According to HSE06, Al1 Se3 Y1 [Pm] has a theoretical least direct gap of 2.48 eV and a theoretical band gap with spin-orbit coupling of 2.36 eV.

According to HSE06, Al2Mo3O12 [Pbcn] has a theoretical least direct gap of 5.48 eV, a theoretical band gap with spin-orbit coupling of 5.42 eV, a density of 3.39 g/cm³ and an energy above competing phases of -56 meV/atom.

At the r²SCAN level, As1 Co1 P1 [P21/c] shows a theoretical least direct gap of 0.67 eV.

At the r2SCAN+rVV10 level, Mn1 P1 Se3 [R-3] shows a theoretical least direct gap of 1.65 eV. When it is measured, the band gap is 2.29 eV (295 K, optical transmission).

According to HSE06, Ge1 O4 Zn2 [Pnma] has a theoretical least direct gap of 4.04 eV and a theoretical band gap with spin-orbit coupling of 4.04 eV. Experiment gives Ge1 O4 Zn2 (R-3) a band gap of 4.9 eV (300 K). Experiment gives Ge1 O4 Zn2 (willemite, R-3) a band gap of 4.6 eV.

According to HSE06, K3VO4 [I-42m] has a theoretical least direct gap of 5.54 eV.

According to HSE06, orthorhombic Gd2TiO5 has a theoretical least direct gap of 5.26 eV.

At the HSE06 level, Lu2PdO4 [P21/c] shows a theoretical least direct gap of 3.29 eV.

At the HSE06 level, CaPb2Br6 [R-3m] shows a theoretical least direct gap of 3.52 eV.

According to HSE06, Cd1 Ga1 N1 O1 [Pna21] has a theoretical least direct gap of 1.69 eV and a theoretical band gap with spin-orbit coupling of 1.69 eV.

At the HSE06 level, In2GeSe [I-42d] shows a theoretical least direct gap of 0.49 eV and a theoretical band gap with spin-orbit coupling of 0.39 eV.

At the HSE06 level, Zn3BeTe4 [P-43m] shows a theoretical least direct gap of 2.81 eV and a theoretical band gap with spin-orbit coupling of 2.47 eV.

According to HSE06, As1 Cu1 In2 S2 [I-4m2] has a theoretical least direct gap of 0.70 eV, a theoretical band gap with spin-orbit coupling of 0.69 eV, a density of 5.04 g/cm³ and an energy above competing phases of 34 meV/atom.

According to HSE06, HgZn3Se4 [Pmn21] has a theoretical least direct gap of 1.70 eV.

At the HSE06 level, Hf3 O8 Si1 [P-43m] shows a theoretical least direct gap of 6.07 eV.

At the HSE06 level, C1 F1 O3 Rb1 Sr1 [P-6m2] shows a theoretical least direct gap of 5.96 eV and a theoretical band gap with spin-orbit coupling of 5.96 eV.